Compound & Symmetry & System & Method & Remark & Result & observed \\
\hline
Au3In2Ag intermetallic & C2/m & under 4 GPa & rev-vdW-DF2 & doubtful: it relaxed to a cell whose proportions differ from the given one's by over 8% & average volume per atom 19 Å³ per atom & - \\
Eu3Pd7BC & P6_3/mmc & - & PBE+U & - & calculated band gap on the k-point mesh, which may exceed the true gap (0 if below 0.1 eV) 0.00 eV & - \\
HfCoNiSi2 & I-4m2 & - & PBEsol & - & average DOS within approximately ±0.2 eV of the Fermi level 0.751 states/eV per atom & - \\
VZrCN & P3m1 & - & PBE & - & average DOS within approximately ±0.2 eV of the Fermi level 0.695 states/eV per atom; mean Fermi velocity ⟨vF⟩ 2.549 10⁵ m/s; electron spin polarization in an energy window around EF -10.10 %; highest spin magnetic moment among all atomic sites 0.328 Bohr magnetons & - \\
palladium germanide Pd2Ge & Pnma & cell parameters taken from Ni2Ge & PBE & - & mean nearest-neighbour (NN) spacing 2.382 Å; ⟨d⟩ from the Pd site to its 13 NNs 2.629 Å & - \\
HgZnPI & Pmm2 & (001) in-plane biaxial strain of -1% & PBEsol & - & a-axis lattice constant 4.069 Å; b-axis lattice constant 4.383 Å; c-axis lattice parameter 6.233 Å; ρ 6.330 g/cm3; mean nearest-neighbour (NN) spacing 2.455 Å; shortest bond length from Zn to its first coordination sphere 2.311 Å & - \\
Co & Fm-3m & - & PBE & - & average DOS within approximately ±0.2 eV of the Fermi level 1.134 states/eV per atom; mean Fermi velocity ⟨vF⟩ 3.807 10⁵ m/s; electron spin polarization in an energy window around EF -73.55 %; highest spin magnetic moment among all atomic sites 1.682 Bohr magnetons & Co (cubic close-packed (fcc), nanocrystalline, Fm-3m): ordered moment = 1.8 μB (film, 21.6 nm, for Co, 300 K, SQUID magnetometry) \\
indium aluminum cadmium oxide InAlCdO4 & R3m & - & PBEsol & doubtful: it includes the strain energy of another functional's geometry & formation energy per atom -2.0 eV/atom & - \\